Calculated properties

Task: estimate the r²SCAN result for A15 V₃As in Pm3̄n.
Answer: bulk modulus 208 GPa

Q: What does PBE give for tetragonal HoNb₂Ru₄Ge₂ in P4/mmm?
A: The bulk modulus is 158 GPa.

Q: What does r2SCAN+rVV10 give for tetragonal Sr₂Zn₃As₂O₂ in I4/mmm?
A: The bulk modulus is 78 GPa.

Task: estimate the r²SCAN result for tetragonal ReNiAl₂ in I4/mmm.
Answer: bulk modulus 198 GPa

Q: What does r²SCAN give for tetragonal BaAl₂Te₄ in P4/nbm?
A: The bulk modulus is 24 GPa.

Q: What does r²SCAN give for orthorhombic NaH₂PO₄ in Fdd2?
A: The bulk modulus is 34 GPa.

Q: What does r²SCAN give for monoclinic BaTa₂O₆ in C2/m?
A: The bulk modulus is 94 GPa.

Q: What does r²SCAN give for CoNi2B3 in Cmcm?
A: The bulk modulus is 286 GPa.

Q: What does PBE give for monoclinic V₅Mo₃MnSn in Cm?
A: The bulk modulus is 205 GPa.

Task: estimate the r²SCAN result for orthorhombic Mg₂RhB₂ in Immm.
Answer: bulk modulus 146 GPa

Task: estimate the r²SCAN result for LaPdAuSn2 in P4/nmm.
Answer: bulk modulus 95 GPa

Q: What does PBE give for tetragonal ScAl₂Si in P4/nmm?
A: The bulk modulus is 87 GPa.

Q: What does r²SCAN give for EuAcBe2Si2 in P63/mmc?
A: The bulk modulus is 69 GPa.

Q: What does PBE give for Th2Zn17-type Sm₂Zn₁₇?
A: The bulk modulus is 81 GPa.

Task: estimate the PBE result for orthorhombic PbPdO₂ in Imma.
Answer: bulk modulus 84 GPa

Q: What does r²SCAN give for Mo3B in Cmcm?
A: The bulk modulus is 287 GPa.

Task: estimate the r²SCAN result for orthorhombic Mn₂Ni₂Zn in Imm2.
Answer: bulk modulus 138 GPa

Task: estimate the r²SCAN result for orthorhombic Ti₂VC₃ in Immm.
Answer: bulk modulus 282 GPa

Q: What does r2SCAN+rVV10 give for HgTi2N2Cl4 in P21/c?
A: The bulk modulus is 34 GPa.

Task: estimate the r²SCAN result for tetragonal MgCoGe in P4/nmm (no spin).
Answer: bulk modulus 104 GPa

Q: What does r²SCAN give for orthorhombic IrAu₄Zn₅ in Amm2?
A: The bulk modulus is 146 GPa.

Task: estimate the r²SCAN result for tetragonal LuNiC₂ in P4/nmm.
Answer: bulk modulus 192 GPa

Task: estimate the PBE result for NbNi4Ga3 in Im-3m.
Answer: bulk modulus 162 GPa

Q: What does r²SCAN give for rhombohedral Li₂Y₃CuGe₃ in R3m?
A: The bulk modulus is 75 GPa.

Q: What does PBE give for monoclinic ordered Zr₀.₅Ti₀.₅O₂ in P2/c?
A: The bulk modulus is 147 GPa.
As measured, Zr0.5Ti0.5O2 (columbite-type (alpha-PbO2), disordered cations, Pbcn) has a bulk modulus of 144 GPa (ceramic, 300 K, high-pressure x-ray diffraction).

Task: estimate the r2SCAN+rVV10 result for hexagonal SrHgSi in P6₃/mmc.
Answer: bulk modulus 54 GPa

Task: estimate the PBE result for orthorhombic Eu₂Ni₃Si₅ in Ibam.
Answer: bulk modulus 113 GPa

Task: estimate the r2SCAN+rVV10 result for monoclinic Cs₃GaF₆ in C2/m.
Answer: bulk modulus 39 GPa

Task: estimate the r²SCAN result for RuIrCu2Zn4 in P4/mmm.
Answer: bulk modulus 165 GPa

Q: What does r²SCAN give for tetragonal ThAu₂Si₂ in I4/mmm?
A: The bulk modulus is 137 GPa.

Q: What does r²SCAN give for Ta2Be2B2H in P-6m2?
A: The bulk modulus is 245 GPa.

Q: What does r²SCAN give for GdCuS2 in P21/c?
A: The bulk modulus is 84 GPa.